Cd2SeTe in R3m was studied in PET-OMat-S (machine-learned potential), where its min. optical phonon freq. at Γ (imag. as negative) equals 31.14 cm^-1. Lu3NTe3 in P-62m was studied in PET-OMat-S (machine-learned potential), where its min. optical phonon freq. at Γ (imag. as negative) equals 35.33 cm^-1. NaNbO3 in Amm2 was studied in GGA-PBEsol, where its min. optical phonon freq. at Γ (imag. as negative) equals 54.55 cm^-1, its one-third of the trace of the high-frequency dielectric tensor equals 5.349 and its static refractive index n(0) averaged over directions equals 2.313. Within GGA-PBEsol, L10 TiGa in P4/mmm (+2.4% uniaxial strain along [001], other dimensions held) is found to have a min. optical phonon freq. at Γ (imag. as negative) of 186.8 cm^-1. Within GGA-PBEsol, SrLaGaO4 in I4mm (+1% uniaxial strain along [110]) is found to have a min. optical phonon freq. at Γ (imag. as negative) of 85.60 cm^-1, a one-third of the trace of the high-frequency dielectric tensor of 4.526 and a static refractive index n(0) averaged over directions of 2.127. As measured, unstrained SrLaGaO4 (tetragonal, I4/mmm) has an electronic permittivity of 4.02 (along c, infrared reflectance). As measured, unstrained SrLaGaO4 (alloy, I4/mmm) has a refractive index of 2.0189 (in the basal plane, ellipsometry at 488 nm). Ge3Sn in P3m1 was studied in DFT-LDA, where its min. optical phonon freq. at Γ (imag. as negative) equals 46.10 cm^-1. Within GGA-PBEsol, GaAs (-2% biaxial strain in the (001) plane) is found to have a min. optical phonon freq. at Γ (imag. as negative) of 271.2 cm^-1. TaSnS4 in P-6m2 was studied in rVV10, where its min. optical phonon freq. at Γ (imag. as negative) equals -57.38 cm^-1. In2GaAlSb4 in P3m1 (+1.2% biaxial strain in the (0001) plane) was studied in GGA-PBEsol, where its min. optical phonon freq. at Γ (imag. as negative) equals 27.61 cm^-1. Zr2GeO6 in P-3m1 was studied in SevenNet-0 (machine-learned potential), where its min. optical phonon freq. at Γ (imag. as negative) equals -166.9 cm^-1. Within GGA-PBEsol, GaBP2 in P3m1 is found to have a min. optical phonon freq. at Γ (imag. as negative) of 67.49 cm^-1. Within GGA-PBE, ScPb2NbO6 in Pmm2 is found to have a min. optical phonon freq. at Γ (imag. as negative) of -81.72 cm^-1. Al2NP in P3m1 (+2% biaxial strain in the (11-20) plane, other dimensions held) was studied in GGA-PBE, where its min. optical phonon freq. at Γ (imag. as negative) equals 146.9 cm^-1. SiGe in Imm2 was studied in GFN1-xTB (tight binding), where its min. optical phonon freq. at Γ (imag. as negative) equals 73.31 cm^-1. Within GGA-PBEsol, cubic perovskite GeTiO3 is found to have a min. optical phonon freq. at Γ (imag. as negative) of -242.4 cm^-1, a one-third of the trace of the high-frequency dielectric tensor of 9.737, a static refractive index n(0) averaged over directions of 3.120 and a birefringence Δn (n_e − n_o) of 0.000. KCuH3 in I4/mcm was studied in GGA-PBEsol (remark: doubtful: the cell's symmetry or starting geometry may have kept it from a lower structure), where its min. optical phonon freq. at Γ (imag. as negative) equals 86.49 cm^-1. Al4P3As in Pm was studied in GFN1-xTB (tight binding), where its min. optical phonon freq. at Γ (imag. as negative) equals 68.41 cm^-1. Hf5SnN6 in C2/m was studied in PET-OMat-S (machine-learned potential), where its min. optical phonon freq. at Γ (imag. as negative) equals 75.48 cm^-1. Within DFT-LDA, RuAl2 in I4/mmm (at 20 GPa) is found to have a min. optical phonon freq. at Γ (imag. as negative) of 308.1 cm^-1. La2FeTiO6 in Fm-3m was studied in GGA-PBEsol, where its min. optical phonon freq. at Γ (imag. as negative) equals -221.0 cm^-1. HfSe2 in P21/c (+1% biaxial strain in the (100) plane) was studied in r²SCAN, where its min. optical phonon freq. at Γ (imag. as negative) equals 49.74 cm^-1. Cu2O in Pn-3m (+3% uniaxial strain along [111]) was studied in rigid-ion Morse (force field), where its min. optical phonon freq. at Γ (imag. as negative) equals -28.75 cm^-1. WC-type MoN in P-6m2 was studied in GGA-PBE, where its min. optical phonon freq. at Γ (imag. as negative) equals 477.3 cm^-1. Within GGA-PBE, w-BN in P63mc (-3% biaxial strain in the (10-10) plane) is found to have a min. optical phonon freq. at Γ (imag. as negative) of 473.5 cm^-1. TmMn2B2C in I4/mmm was studied in SevenNet-l3i5 (machine-learned potential) (remark: doubtful: it relaxed to a cell whose proportions differ from the given one's by over 8%), where its min. optical phonon freq. at Γ (imag. as negative) equals 34.86 cm^-1. Within PET-OMat-S (machine-learned potential), HfZrSn2O8 in P422 is found to have a min. optical phonon freq. at Γ (imag. as negative) of -54.27 cm^-1. Within r²SCAN, GaAlAsSb in Pmm2 (on the lattice of GaAlPSb) is found to have a min. optical phonon freq. at Γ (imag. as negative) of 67.60 cm^-1. CuGaOSe in P3m1 was studied in GGA-PBEsol, where its min. optical phonon freq. at Γ (imag. as negative) equals -45.07 cm^-1. MgAgAs-type TiPtGe (+2.4% uniaxial strain along [001], other dimensions held) was studied in GGA-PBEsol, where its min. optical phonon freq. at Γ (imag. as negative) equals 187.8 cm^-1. SnZnO2 in P3m1 was studied in MACE-MPA-0 (machine-learned potential) (remark: doubtful: it relaxed to a cell whose proportions differ from the given one's by over 8%), where its min. optical phonon freq. at Γ (imag. as negative) equals 49.35 cm^-1. LaBi2O4Cl in P4/mmm (+0.75% shear strain between [110] and [001]) was studied in PET-OMat-S (machine-learned potential), where its min. optical phonon freq. at Γ (imag. as negative) equals 44.71 cm^-1. Hf2Ag in I4/mmm was studied in DFT-LDA, where its min. optical phonon freq. at Γ (imag. as negative) equals 111.7 cm^-1.